rVV10 run on TiRh3 (Pm-3m) finished: formation enthalpy = -0.6 eV/atom
RPBE run on herzenbergite (SnS) finished: a-axis length = 12.230 Å, unit-cell parameter b = 4.024 Å, unit-cell edge length c = 4.729 Å [lab value: a = 11.19, b = 3.98, c = 4.33 Å (295 K, synchrotron powder XRD, on the paper's own axes)]